First-principles data

Ge₂NF (Aem2, #39), at 1.5 GPa
functional: GLLB-SC
calculated smallest direct gap: 1.400 eV

Hf₂CSi (R3̄m, #166)
functional: PET-OMat-S (machine-learned potential)
remark: without LO-TO splitting
highest-frequency Γ mode without LO–TO splitting: 565 cm^-1

C, two-dimensional structure, +4% uniaxial strain in its plane, at right angles to a shortest lattice vector
functional: AM05
conduction band minimum below the vacuum level: 4.3 eV

high-temperature clinoenstatite (MgSiO₃)
functional: PET-OMAD-S (machine-learned potential)
V/N: 11 Å^3/atom
experiment: MgSiO3 (Pbca): volume 10.39 Å³/atom (diffraction)

ZrNbCN (P4/mmm, #123), -1.5% uniaxial strain along [001], other dimensions held
functional: CHGNet 0.3.0 (machine-learned potential)
remark: without LO-TO splitting
highest-frequency Γ mode without LO–TO splitting: 501 cm^-1

Zn₂PBr (R3m, #160), on the lattice of Zn2AsBr
functional: PBE+D3(BJ)
remark: doubtful: the gap is so narrow that the bands may be crossed or inverted
calculated energy gap: 0.0 eV

PbSnSTe (Pmmn)
functional: PET-OMat-S (machine-learned potential)
wavenumber of the lowest-lying optical phonon at the Brillouin zone centre (negative if imaginary): -42.20 cm^-1

In2Al2P3As (R3m), -2.4% biaxial strain in the (0001) plane
functional: PBE
cell parameter a: 3.993 Å
unit-cell edge length c: 40.60 Å
density ρ: 4.011 g/cm³
mean nearest-neighbor separation: 2.420 Å
shortest bond length from As to its first coordination sphere: 2.456 Å
distance from As to its farthest first-shell neighbor: 2.655 Å

barium strontium zirconium oxide BaSrZr₂O₆ (P4/mmm, #123)
functional: r2SCAN
V/N: 15 Å^3/atom

Cd₄Mg₂S₃Se₃ (P3m1, #156)
functional: PET-OMat-S (machine-learned potential)
elastic constant C44: 14.88 GPa
Poisson's ratio (Hill): 0.350
longitudinal sound velocity vl (polycrystalline): 4.065 km s⁻¹
transverse sound velocity vt of the polycrystalline aggregate: 1.953 km s⁻¹
θD from elastic constants: 218.0 K

Pd-Au-In-Sn compound Pd₂Au₂In₃Sn (Amm2, #38)
functional: LDA
formation energy: -0.4 eV/atom

ordered MoSe₀.₅S₁.₅, two-dimensional structure, +1.2% uniaxial strain along a shortest lattice vector
functional: PBEsol
conduction-band effective mass: 0.48 m_e

indium tungsten oxide In₆WO₁₂ (R3̄, #148), +4.5% biaxial strain in the (0001) plane
functional: PBEsol
remark: doubtful
energy difference ΔE with respect to the unstrained lattice: 33.76 meV/atom

InPd2BiSb2 (R3m)
functional: PBE
remark: doubtful
density of electronic states g(E) within roughly 0.2 eV on either side of the Fermi level: 0.484 states/eV per atom

silver copper chromium fluoride Ag₆CuCrF₁₂ (R3̄, #148)
functional: r2SCAN
total magnetic moment per atom: 0.1 Bohr magnetons per atom

ordered Mg₀.₆Zn₀.₄Se (I4/mmm, #139)
functional: LDA
formation energy: -0.9 eV/atom

Eu-Hf-Cu compound EuHfCu₇ (C2/m, #12)
functional: PBE+U
V/N: 15 Å^3/atom

nickel mercury silicide Ni₂HgSi (P4/mmm, #123)
functional: LDA
density of electronic states g(E) within roughly 0.2 eV on either side of the Fermi level: 0.354 states/eV per atom
Fermi velocity averaged over the Fermi surface: 6.065 10⁵ m/s

lutetium ruthenium carbide LuRu₃C (Pm3̄m, #221), -2.4% biaxial strain in the (110) plane
functional: SevenNet-0 (machine-learned potential)
energy difference ΔE with respect to the unstrained lattice: 13.54 meV/atom
mean in-plane normal stress in the tension-positive convention: -6.660 GPa

InSb₃S₆ (R3m, #160), +2.25% shear strain between [11-20] and [1-100]
functional: PBE+D3(BJ)
directionally averaged hole effective mass (harmonic mean): 0.732 m_e
energy difference ΔE with respect to the unstrained lattice: 1.026 meV/atom
shear stress: 0.624 GPa

Fe-Co compound FeCo₃ (Cmmm, #65), -1.2% biaxial strain in the (001) plane
functional: MEAM (force field)
energy difference ΔE with respect to the unstrained lattice: 4.014 meV/atom
mean in-plane normal stress in the tension-positive convention: -4.793 GPa

Sn₂Ti₂SSe₇ (P3m1, #156)
functional: rev-vdW-DF2
V/N: 24 Å^3/atom

Sc4InAlN6 (C2/m), +2% uniaxial strain along [001], other dimensions held
functional: PBE
calculated energy gap: 0.9 eV

PbCdSeTe (R3m, #160), on the lattice of PbHgSeTe
functional: HSE06@PBE
calculated energy gap: 1.3 eV

Sn3N4 (I-43d)
functional: PBEsol
calculated energy gap: 0.3 eV
experiment: Sn3N4 (γ, spinel, Fd-3m): band gap 1.55 eV

Sr₂CuTeO₆ (I4/m, #87), +1.6% biaxial strain in the (001) plane
functional: PBEsol
maximum atom-resolved spin moment: 0.602 μB
energy difference ΔE with respect to the unstrained lattice: 3.355 meV/atom
mean in-plane normal stress in the tension-positive convention: 2.592 GPa
experiment: unstrained Sr2CuTeO6 (I4/m): ordered moment 0.69 μB (for Cu, at 1.5 K, by neutron diffraction)

Ge3C (P2/m)
functional: PET-OMat-S (machine-learned potential)
wavenumber of the lowest-lying optical phonon at the Brillouin zone centre (negative if imaginary): 47.19 cm^-1

barium tungsten oxide BaW₆O₁₈ (P6mm, #183), +1.5% biaxial strain in the (0001) plane
functional: PBEsol
V/N: 15 Å^3/atom

InGaSe2 (R3m), +2% biaxial strain in the (0001) plane
functional: LDA
remark: without LO-TO splitting
highest-frequency Γ mode without LO–TO splitting: 263 cm^-1

chromium iron aluminum oxide Cr₅Fe₆AlO₁₆ (Cm, #8)
functional: r2SCAN
total magnetic moment per atom: 0.0 Bohr magnetons per atom

lanthanum silver oxide LaAgO₂ (R3̄m, #166), +2% uniaxial strain along [0001], other dimensions held
functional: HSE06@PBE
calculated energy gap: 4.2 eV

zinc blende AlSb, -0.5% uniaxial strain along [111]
functional: HSE06
remark: doubtful: the k-points may have missed a band edge, or a crossing of bands
calculated energy gap: 1.7 eV
experiment: unstrained AlSb (F-43m): band gap 1.6 eV